Task: estimate the PBEsol result for cubic Ta2MoZn in Fm-3m, cubic.
Answer: lowest ω_opt(Γ) (< 0 if imaginary) 118.5 1/cm

Q: What does MACE-MPA-0 (machine-learned potential) give for Fe2Pt3Mn3 in P4mm (remark: without LO-TO splitting)?
A: The maximum zone-center phonon frequency (no LO-TO splitting) is 205 1/cm.

Q: What does r2SCAN give for trigonal Mn5In3O14 in P31m, trigonal?
A: The magnetic moment per atom is 0.73 μB per atom.

Q: What does PBEsol give for tetragonal ordered Sn0.125Si0.875 in I-42m, tetragonal (fixed GeSi7 cell)?
A: The bulk modulus B is 107 GPa.

Task: estimate the PBEsol result for tetragonal STO ([001] axis strained by +3%, remaining dimensions unchanged).
Answer: CBM effective mass 0.64 m_0
In experiments on unstrained SrTiO3 (I4/mcm), the electron mass is 1.5 m_e (single crystal, quantum oscillations).

Q: What does PBEsol give for monoclinic In3GaAl2N6 in Cm, monoclinic?
A: The mean atomic volume is 13.0 Å³ per atom.

Task: estimate the PBE result for 2H-Si0.5Ge0.5.
Answer: crystal density 3.821 g/cm3, mean nearest-neighbour (NN) spacing 2.418 Å, unit-cell edge length a 3.941 Å, c-axis length 6.508 Å and minimum nearest-neighbour distance for Si 2.418 Å

Task: estimate the PBE+D3(BJ) result for monoclinic ordered MoSe1.75Te0.25 in Pm, monoclinic (+1.5% biaxial strain parallel to (001)).
Answer: distance from selenium to the furthest atom in its first coordination sphere 2.544 Å and strain perpendicular to the (001) plane -0.620 %

Task: estimate the HSE06@PBE result for tetragonal RbLaSn2O6 in I-42m, tetragonal.
Answer: calculated VBM–CBM gap 3.14 eV

Q: What does LAK give for orthorhombic rubidium niobate in Amm2, orthorhombic (fixed KNbO3 cell)?
A: The calculated VBM–CBM gap is 2.51 eV.

Task: estimate the LDA result for ZrNbTa2Si2 in Amm2 (at 6 GPa).
Answer: average DOS within approximately ±0.2 eV of the Fermi level 0.664 states/eV per atom

Q: What does PBE give for ScTaAl2 in Pmn21 (+2% biaxial strain in the (001) plane, other dimensions held)?
A: The average DOS within approximately ±0.2 eV of the Fermi level is 0.637 states/eV per atom.

Task: estimate the r2SCAN+rVV10 result for orthorhombic Ag6AlSn in Pmm2, orthorhombic.
Answer: average DOS within approximately ±0.2 eV of the Fermi level 0.277 states/eV per atom

Task: estimate the GFN1-xTB (tight binding) result for Ga5AlP6 in P3m1 (+4.5% shear strain between [0001] and [1-100]).
Answer: energy relative to the unstrained structure 4.575 meV atom⁻¹ and stress in shear 1.454 GPa

Q: What does PBE give for rhombohedral Bi2RuFeO6 in R3, rhombohedral (-1.2% biaxial strain parallel to (0001)) (remark: not the ground state; doubtful)?
A: The magnetic moment per atom is 0.40 μB per atom.

Task: estimate the PBE result for monoclinic YLuSi2O7 in C2/m, monoclinic.
Answer: mean distance between the lutetium site and the 6 closest atoms 2.224 Å

Task: estimate the optB88-vdW result for monoclinic HfSnS4 in P2/m, monoclinic.
Answer: calculated VBM–CBM gap 0.00 eV

Task: estimate the HSE06 result for a 2D sheet of PTeBiSe2.
Answer: calculated lowest direct bandgap 0.885 eV

Task: estimate the PBEsol result for CaF2-type nickel disilicide.
Answer: bulk modulus B 159 GPa

Q: What does MACE-MPA-0 (machine-learned potential) give for orthorhombic LaTiNS2 in I212121, orthorhombic?
A: The E_form is -1.62 eV per atom.

Q: What does PBE give for trigonal ordered Sn0.2Si0.8C in P3m1, trigonal?
A: The unit-cell edge length a is 3.193 Å, the c-axis length is 13.15 Å, the crystal density is 4.163 g/cm3 and the mean nearest-neighbour (NN) spacing is 1.912 Å.

Q: What does PBE give for cubic SZO?
A: The mean atomic volume is 14.5 Å³ per atom.
Measurements on SrZrO3 (Pnma) find a volume of 13.79 Å³/atom (diffraction).

Task: estimate the WC result for a sheet of TaMoS4 (-1.6% biaxial strain in its plane).
Answer: work function φ 6.00 eV

Q: What does r2SCAN+rVV10 give for monoclinic titanium orthosilicate in C2, monoclinic?
A: The E_form is -3.09 eV per atom.